First-principles data

ZrSnS4 (P3m1) (2 + 2 superlattice) was studied in rev-vdW-DF2, where its volume equals 23 Å³ per atom.

Hf1 N6 Zr5 (P4/mmm, No. 123) was studied in LDA, where its volume equals 12 Å³ per atom.

Al4 Cu3 Ru1 (Cmmm, No. 65) was studied in MACE-MPA-0 (machine-learned potential), where its volume equals 13 Å³ per atom.

In the lab, TaNO (P21/c) shows a volume of 10.66 Å³/atom (diffraction). Within MS0, TaNO (I41md) is found to have a volume of 13 Å³ per atom.

Ca1 La1 Li1 S3 (C2/m, No. 12) was studied in PBEsol, where its volume equals 22 Å³ per atom.

Ti2NbSn (Cmcm) was studied in HSE06, where its volume equals 18 Å³ per atom.

Within HSEsol, Cr4 Pd1 (Fmmm, No. 69) is found to have a volume of 12 Å³ per atom.

Within r²SCAN, Ac1 Na1 Pb2 S1 Se3 (Immm, No. 71) is found to have a volume of 29 Å³ per atom.

Within HSE06, MgZn4SeTe4 (R3m) (at 1 GPa) is found to have a volume of 28 Å³ per atom.

Within PET-MAD-S 1.6 (machine-learned potential), ZrAuSn2 (P4/mmm) is found to have a volume of 21 Å³ per atom.

Within PET-OMat-S (machine-learned potential), Ga4AlAs2Bi3 (Imm2) is found to have a volume of 29 Å³ per atom.

Al2 Ga1 Sb3 (R3, No. 146) was studied in r²SCAN, where its volume equals 29 Å³ per atom.

Within r²SCAN, MgYAlPb2 (P3m1) is found to have a volume of 27 Å³ per atom.

WMoC (P-3m1) was studied in HSE06, where its volume equals 12 Å³ per atom.

Within MACE-MPA-0 (machine-learned potential), Hf2 Pd1 Si2 (Immm, No. 71) is found to have a volume of 17 Å³ per atom.

Ga3AlN2As2 (Cmm2) was studied in HSE06, where its volume equals 16 Å³ per atom.

Ga2B4As3N3 (P3m1) was studied in r²SCAN, where its volume equals 12 Å³ per atom.

Within r²SCAN+rVV10, SnGeO2 (P4/nmm) is found to have a volume of 15 Å³ per atom.

Experimentally, Te (P3121) at ambient pressure has a volume of 33.94 Å³/atom (diffraction). Te (R-3, No. 148) (P = 1.5 GPa) was studied in HSE06, where its volume equals 34 Å³ per atom.

Al3 B1 P2 Sb2 (Cm, No. 8) was studied in PBEsol, where its volume equals 22 Å³ per atom.

Within r²SCAN, Ca2Pd3Au (R-3m) is found to have a volume of 19 Å³ per atom.

ordered Sr2Mg0.5Zn0.5AlIn2 (P1, No. 1) was studied in PET-OMat-S (machine-learned potential), where its volume equals 28 Å³ per atom.

Al2 Ba3 Mo1 O9 (P-3m1, No. 164) (P = 2 GPa) was studied in PET-OMAD-S (machine-learned potential), where its volume equals 12 Å³ per atom.

Within PET-OMAD-S (machine-learned potential), CaMgAg4Se8 (I-4) is found to have a volume of 23 Å³ per atom.

Ga2 La3 (I4/mmm, No. 139) was studied in PBEsol, where its volume equals 27 Å³ per atom.

Experimentally, Ge (P43212) has a volume of 20.45 Å³/atom (diffraction). Ge (P43212, No. 96) was studied in PET-OMAD-S (machine-learned potential), where its volume equals 20 Å³ per atom.

Within r²SCAN, La1 P1 S1 Sr1 (R3m, No. 160) is found to have a volume of 28 Å³ per atom.

Within PBEsol, Au2 Ti1 Zn1 (P4/mmm, No. 123) is found to have a volume of 16 Å³ per atom.

As measured, unstrained ScCuO2 (R-3m) has a volume of 12.75 Å³/atom (diffraction). delafossite ScCuO2 (R-3m, No. 166) (under uniaxial strain of -3.6% in the [0001] direction) was studied in PET-MAD-S 1.6 (machine-learned potential), where its volume equals 13 Å³ per atom.

Cd3Zn2Se3STe (Cm) was studied in PBEsol, where its volume equals 26 Å³ per atom.

Within PET-OMat-S (machine-learned potential), Ag1 Li1 Na1 Sb1 (P63mc, No. 186) ((0001) biaxial strain, ε = +0.5%) is found to have a volume of 23 Å³ per atom.

Within WC, ordered Ba0.5Sr0.5Te (P4/mmm, No. 123) (under uniaxial strain of +1% in the [001] direction) is found to have a volume of 39 Å³ per atom.